According to PET-OMat-S (machine-learned potential), CoAuCu$_{3}$In [P3m1, no. 156] has a volume per atom of 14.3 Å3/atom.
At the HSE06 level, InGaAlSb$_{3}$ [Cm, no. 8] (uniaxial [001] strain of -1.5%) (remark: doubtful: the k-mesh, or the interpolation on it, may be too coarse) shows a calculated E$_{gap}$ of 1.02 eV.
At the r²SCAN level, tetragonal InTe [I4/mcm] (-0.8% biaxial strain in the (100) plane) shows an energy difference ΔE with respect to the unstrained lattice of 0.657 meV/atom and a mean in-plane stress σ$_{∥}$ (positive = tensile) of -0.404 GPa.
According to HSE06, Zr8Ir5RhPd2 [Cm] has an average DOS within approximately ±0.4 eV of the Fermi level of 0.551 states/eV per atom.
At the PBEsol level, In$_{6}$AlSb$_{7}$ [R3m, no. 160] (uniaxial [1$\bar{1}$00] strain of -1.5%) shows a calculated E$_{gap}$ of 0.00 eV.
At the r²SCAN level, an ultrathin sheet of AlSe (-1% equibiaxial in-plane strain) shows a wavenumber of the lowest-lying optical phonon at the Brillouin zone centre (negative if imaginary) of 63.25 1/cm.
According to r2SCAN+D3(BJ), C9H7P3 [P-1] (-1% biaxial strain in the (001) plane) has a calculated E$_{gap}$ of 1.24 eV.
At the SevenNet-l3i5 (machine-learned potential) level, V6WFe [Amm2] shows a Voigt–Reuss–Hill shear modulus of 48.34 GPa, a Hill-averaged Young's modulus of 134.0 GPa, a Poisson's ratio ν$_{H}$ in the Hill approximation of 0.386, a polycrystalline longitudinal sound velocity of 5.536 km s⁻¹, a transverse wave speed c$_{T}$ in a polycrystalline solid of 2.387 km s⁻¹ and an elastic-constant Debye temperature T$_{D}$ of 338.5 K.
At the vdW-DF3-opt1 level, Zn$_{2}$HgP$_{6}$F$_{6}$ [C2/m, no. 12] shows an electron effective mass of 0.21 m_0.
At the MGGAC level, Nb$_{2}$GaC MAX phase shows an average DOS within approximately ±0.2 eV of the Fermi level of 0.414 states/eV per atom.
According to HSE06, rhombohedral LaFeO$_{3}$ (uniaxial [11$\bar{2}$0] strain of -1%) (remark: doubtful) has a calculated E$_{gap}$ of 1.90 eV.
At the PBEsol level, NiSi$_{2}$ [Fm$\bar{3}$m, no. 225] (-1.5% (001) biaxial strain) shows a calculated E$_{gap}$ of 0.00 eV.
At the PBEsol level, BaScGeF [P4/nmm] shows a Voigt–Reuss–Hill shear modulus of 23.14 GPa, a Hill-averaged Young's modulus of 58.95 GPa, an elastic stiffness c11 of 90.76 GPa, an elastic stiffness c12 of 22.83 GPa and an elastic stiffness c13 of 32.08 GPa.
According to r²SCAN, Cd$_{4}$Hf$_{3}$SnO$_{12}$ [P$\bar{1}$, no. 2] (uniaxial [001] strain of +3%) has a lattice parameter along the a axis of 5.457 Å, a b of 5.605 Å, a c-axis length of 8.187 Å, a ρ$_{calc}$ of 8.593 g cm⁻³, an average nearest-neighbor distance of 2.117 Å and a shortest O–X distance (X in the first shell) of 2.053 Å.
According to M06-SX, MgHg3S4 [R3m] (+0.8% biaxial strain in the (0001) plane) has a calculated E$_{gap}$ of 1.08 eV.
According to r²SCAN, SrCaFeGeO$_{6}$ [I$\bar{4}$m2, no. 119] has a net magnetic moment μ of 0.40 μ_B/atom.
At the PET-OMat-S (machine-learned potential) level, C$_{4}$H$_{14}$I$_{2}$CoN$_{2}$O$_{6}$ [P2$_{1}$/c, no. 14] shows a Voigt–Reuss–Hill shear modulus of 5.39 GPa, a Hill-averaged Young's modulus of 14.03 GPa, a Poisson's ratio ν$_{H}$ in the Hill approximation of 0.302, a polycrystalline longitudinal sound velocity of 2.930 km s⁻¹, a transverse wave speed c$_{T}$ in a polycrystalline solid of 1.561 km s⁻¹ and an elastic-constant Debye temperature T$_{D}$ of 221.2 K.
At the HSE06 level, Al$_{5}$Te$_{6}$ [C2/m, no. 12] shows a wavenumber of the lowest-lying optical phonon at the Brillouin zone centre (negative if imaginary) of 66.84 1/cm.
At the rVV10 level, C$_{9}$H$_{8}$BrNO [P$\bar{1}$, no. 2] (at p = 2 GPa) (remark: without LO-TO splitting) shows a highest optical phonon frequency at Γ of 3151 1/cm.
At the HLE17 level, rhombohedral Bi$_{2}$Te$_{3}$ [R$\bar{3}$m, no. 166] (+2.4% [0001] uniaxial strain, lateral dimensions fixed) shows an electron effective mass of 0.15 m_0. Experiment gives unstrained Bi2Te3 (tetradymite, R-3m) an electron mass of 0.58 m_e (density-of-states).
According to r2SCAN+rVV10, HfNi$_{4}$Au [F$\bar{4}$3m, no. 216] has a calculated E$_{gap}$ of 0.00 eV.
At the PET-MAD-S 1.6 (machine-learned potential) level, α-Cr (+1% (001) biaxial strain) shows an energy difference ΔE with respect to the unstrained lattice of 3.011 meV/atom and a mean in-plane stress σ$_{∥}$ (positive = tensile) of 4.084 GPa.
At the DD-r2SCANH level, In$_{3}$Al$_{2}$P$_{5}$ [R3m, no. 160] (-3% (11$\bar{2}$0) biaxial strain) shows a calculated E$_{g}$^dir of 2.238 eV. Experiment gives In3Al2P5 (alloy, P63mc) a band gap of 2.23 eV (nanostructure, 300 K, photoluminescence).
According to MACE-MPA-0 (machine-learned potential), ZrV$_{3}$O$_{8}$ [Cm, no. 8] has a Voigt–Reuss–Hill shear modulus of 49.43 GPa, a Hill-averaged Young's modulus of 132.0 GPa, a Poisson's ratio ν$_{H}$ in the Hill approximation of 0.335, a polycrystalline longitudinal sound velocity of 7.080 km s⁻¹, a transverse wave speed c$_{T}$ in a polycrystalline solid of 3.527 km s⁻¹ and an elastic-constant Debye temperature T$_{D}$ of 501.7 K.
At the PBEsol level, Pb$_{4}$SSe$_{2}$Te [P2/m, no. 10] shows an E$_{form}$ of -0.47 eV/atom.
At the r²SCAN level, Ba4Cu4TeSSe4 [P-1] shows an E$_{form}$ of -1.29 eV/atom.
According to PBEsol+D3(BJ), HgSbAs [R3m, no. 160] has an average DOS within approximately ±0.2 eV of the Fermi level of 0.246 states/eV per atom and a Fermi-surface average of v$_{F}$ of 6.487 10⁵ m/s.
According to r²SCAN, InGaMgO$_{4}$ [R3m, no. 160] (+0.8% (0001) biaxial strain) has an electron effective mass of 0.27 m_0.
According to PET-OMat-S (machine-learned potential), ScGaB$_{2}$O$_{6}$ [R$\bar{3}$, no. 148] has a wavenumber of the lowest-lying optical phonon at the Brillouin zone centre (negative if imaginary) of 199.6 1/cm.
According to PBEsol, V$_{2}$MoGe$_{6}$ [C222, no. 21] has a volume per atom of 14.4 Å3/atom.
At the vdW-DF3-opt2 level, RuI$_{3}$ [P6$_{3}$/mcm, no. 193] (+3% shear, axes [0001] and [1$\bar{1}$00]) shows an average DOS within approximately ±0.2 eV of the Fermi level of 0.979 states/eV per atom.
At the rev-vdW-DF2 level, gamma-GeTe [Pnma, no. 62] (at p = 4 GPa) shows a volume per atom of 25.1 Å3/atom. Experimentally, GeTe (Fm-3m) at ambient pressure has a volume of 26.81 Å³/atom (diffraction).